DFT results

AlN (aluminum nitride) (F-43m), -0.75% uniaxial strain along [111] by DFT (PBE) -> calculated lowest direct bandgap 3.992 eV [experiment: AlN (F-43m): smallest direct gap 5.93 eV (film, spectroscopic ellipsometry)]
Au2CdSiSe4 (I-4) by DFT (PBE) (remark: doubtful) -> average DOS within approximately ±0.2 eV of the Fermi level 0.015 states/eV per atom
Pt3SSe5 (P3m1) by PBE+D3(BJ) -> lattice parameter along the a axis 3.741 Å, cell parameter along the c axis 14.34 Å, mass per unit volume 9.675 g/cm3, mean nearest-neighbour (NN) spacing 2.501 Å, minimum distance from Se to its nearest neighbors 2.508 Å, first-shell Se bond distance (max.) 2.520 Å
TaSnS4, 2D form by DFT (PBE) (remark: doubtful: it includes the strain energy of another functional's geometry) -> ΔH_f -0.69 eV/atom
In2Ga2N3As (Pm), +1.5% uniaxial strain along [100] by hybrid DFT (HSE06) (remark: doubtful: the step to a band edge, which was taken from another method's bands, may not hold here) -> calculated electronic band gap 0.00 eV
Zn2SSe (R-3m) by DFT (PBEsol) -> average DOS within approximately ±0.2 eV of the Fermi level 0.227 states/eV per atom, avg. Fermi velocity v_F 4.107 10⁵ m/s
Sn2GePb (Pmm2) by PET-MAD-S 1.6 (machine-learned potential) -> bulk modulus K 42 GPa
galena (lead(II) sulfide), started as Pmmn by DFT (PBEsol) -> shear modulus (VRH average) 33.16 GPa, aggregate Young's modulus Y (VRH) 84.06 GPa, elastic stiffness c11 148.9 GPa, elastic stiffness c12 15.98 GPa, elastic stiffness c44 19.96 GPa, ΔE relative to the B1 phase -0.59 meV/atom [experiment: shear modulus 31.9 GPa (galena, 298 K, Voigt-Reuss-Hill average), Young's modulus 84 GPa (cubic, 293 K, polycrystal average from single-crystal data), C11 127 GPa (rock salt, 300 K), C12 29.8 GPa (galena, single crystal, 298 K), C44 25 GPa (single crystal)]
YGaP2 (P-4m2) by DFT (PBE) -> elastic stiffness c11 95.01 GPa, elastic stiffness c12 26.49 GPa, elastic stiffness c13 49.00 GPa, elastic stiffness c33 106.6 GPa, elastic stiffness c44 -4.82 GPa
Cu3TeS3Cl (R3m), +1.6% biaxial strain in the (0001) plane by SevenNet-0 (machine-learned potential) -> volume per atom 20.9 Å^3/atom [experiment: unstrained Cu3TeS3Cl (R3m): volume 20.34 Å³/atom (293 K, diffraction)]
Ruddlesden-Popper strontium orthotitanate, at 10 GPa by DFT (PBE) -> calculated lowest direct bandgap 2.209 eV
CoCu3Al3 (Imm2), +2.25% biaxial strain in the (100) plane by TPSS -> calculated electronic band gap 0.00 eV